{"formula": "O4SbTa", "sg": "Cmmm, orthorhombic", "xc": "CHGNet 0.3.0 (machine-learned potential)", "Hill-averaged shear modulus GH [GPa]": 43.75, "E_Hill [GPa]": 120.3, "Poisson's ratio (Voigt–Reuss–Hill average)": 0.375, "aggregate compressional wave velocity VP [km/s]": 5.467, "transverse sound velocity vt of the polycrystalline aggregate [km/s]": 2.447, "θD from the mean sound velocity [K]": 341.9}
{"formula": "BiIn", "sg": "P6_3/mmc, hexagonal", "xc": "DFT (LDA)", "calculated band gap Eg [eV]": 0.00}
{"formula": "MgO3Zn2", "sg": "P3m1, trigonal", "xc": "DFT (LDA)", "Hill-averaged shear modulus GH [GPa]": 43.76, "E_Hill [GPa]": 119.7, "C11 [GPa]": 233.8, "C12 [GPa]": 121.9, "C13 [GPa]": 101.5}
{"formula": "Pd", "experimental value": "a = 3.89 Å (fcc), density = 12 g/cm³ (at STP)", "xc": "DFT (LDA)", "lattice constant a [Å]": 3.843, "mass per unit volume [g cm⁻³]": 12.46, "mean nearest-neighbor separation [Å]": 2.717}
{"formula": "wurtzite InP", "experimental value": "InP (F-43m): volume = 25.03 Å³/atom (diffraction)", "xc": "DFT-PBE", "V/N [Å3/atom]": 26.4}
{"formula": "Sc3Al2N5", "sg": "C2/m", "xc": "DFT-PBE", "E_form [eV per atom]": -1.50}
{"formula": "GeHfO6Ti", "sg": "Imm2, orthorhombic", "xc": "DFT-r2SCAN", "V/N [Å3/atom]": 9.7}
{"formula": "NbP", "sg": "I4_1md, tetragonal", "experimental value": "highest zone-centre phonon = 389.2 cm⁻¹ (non-centrosymmetric body-centred tetragonal (NbAs type), single crystal, 300 K, polarized micro-Raman)", "xc": "DFT (LDA)", "remark": "without LO-TO splitting", "ω_max(Γ) [cm^-1]": 396}
{"formula": "CdMnSe2", "sg": "Cm, monoclinic", "xc": "DFT (LDA)", "maximum site-projected spin moment [Bohr magnetons]": 3.977}
{"formula": "Cd2ClI3", "sg": "R-3m, rhombohedral", "case": "(0001) plane strained biaxially by +1.6%, remaining dimensions unchanged", "xc": "r2SCAN+D3(BJ)", "CBM effective mass [m_0]": 0.47}
{"formula": "NbS7SeW3", "sg": "Pm, monoclinic", "case": "+1% equibiaxial strain in (001)", "xc": "DFT (LDA)", "V/N [Å3/atom]": 17.7}
{"formula": "layered perovskite Sr2RuO4", "sg": "I4/mmm", "case": "+0.75% shear strain between [100] and [001]", "xc": "DFT-PBE", "density of electronic states g(E) within roughly 0.2 eV on either side of the Fermi level [states/eV per atom]": 0.508, "spin polarisation of the electronic states near the Fermi level [%]": 9.49, "maximum site-projected spin moment [Bohr magnetons]": 0.191, "energy relative to the unstrained structure [meV atom⁻¹]": 0.152, "shear stress component [GPa]": 0.464}
{"formula": "Bi", "sg": "Fm-3m, cubic", "experimental value": "Bi (R-3m): volume = 34.99 Å³/atom (4 K, diffraction)", "xc": "r2SCAN+rVV10", "V/N [Å3/atom]": 30.9}
{"formula": "Hf5N6Zr", "sg": "P-6m2, hexagonal", "case": "-1% equibiaxial strain in (0001)", "xc": "PET-MAD-S 1.6 (machine-learned potential)", "V/N [Å3/atom]": 11.4}
{"formula": "NbO2", "sg": "I4_1/a, tetragonal", "xc": "PET-OMat-S (machine-learned potential)", "V/N [Å3/atom]": 12.3}
{"formula": "GeHf2O8Si", "sg": "Pm, monoclinic", "xc": "HSE06@PBE", "calculated band gap Eg [eV]": 4.46}
{"formula": "O4PbSn3", "case": "two-dimensional (2D) nanosheet, uniaxial Δa/a0 = +2.4%, with a the shortest lattice vector", "xc": "DFT (LDA)", "remark": "doubtful", "ionization potential [eV]": 4.87}
{"formula": "Ba2Mn3As2O2", "sg": "I4/mmm", "xc": "DFT-r2SCAN", "remark": "not the ground state", "spin polarisation of the electronic states near the Fermi level [%]": 24.00, "maximum site-projected spin moment [Bohr magnetons]": 3.149}
{"formula": "BaO6SnTi2", "sg": "Fm-3m, cubic", "xc": "DFT-PBEsol", "E_form [eV per atom]": -2.75}
{"formula": "Si3Ge3N8", "sg": "Pm", "case": "-0.5% biaxial strain in the (001) plane", "xc": "DFT-PBE", "lattice constant a [Å]": 7.827, "b [Å]": 2.999, "cell parameter along the c axis [Å]": 7.908, "mass per unit volume [g cm⁻³]": 4.257, "mean nearest-neighbor separation [Å]": 1.769, "shortest Ge–neighbor distance in the first coordination shell [Å]": 1.819}
{"formula": "Nb4PtZn", "sg": "C2/m, monoclinic", "xc": "DFT (LDA)", "average distance from the Nb site to the atoms in its nearest-neighbour shell [Å]": 2.951}
{"formula": "Co2CuGe2", "sg": "Pmma, orthorhombic", "case": "+0.8% equibiaxial strain in (100)", "xc": "DFT-PBE", "maximum first-shell bond length around germanium [Å]": 2.667, "lattice strain perpendicular to the (100) planes [%]": -0.537}
{"formula": "Cs2GeI6Pb", "sg": "P4/mmm, tetragonal", "xc": "DFT-PBE", "calculated minimum direct band gap [eV]": 0.866}
{"formula": "CGa2LuNi2", "sg": "I4/mmm, tetragonal", "xc": "SevenNet-0 (machine-learned potential)", "E_form [eV per atom]": -0.19}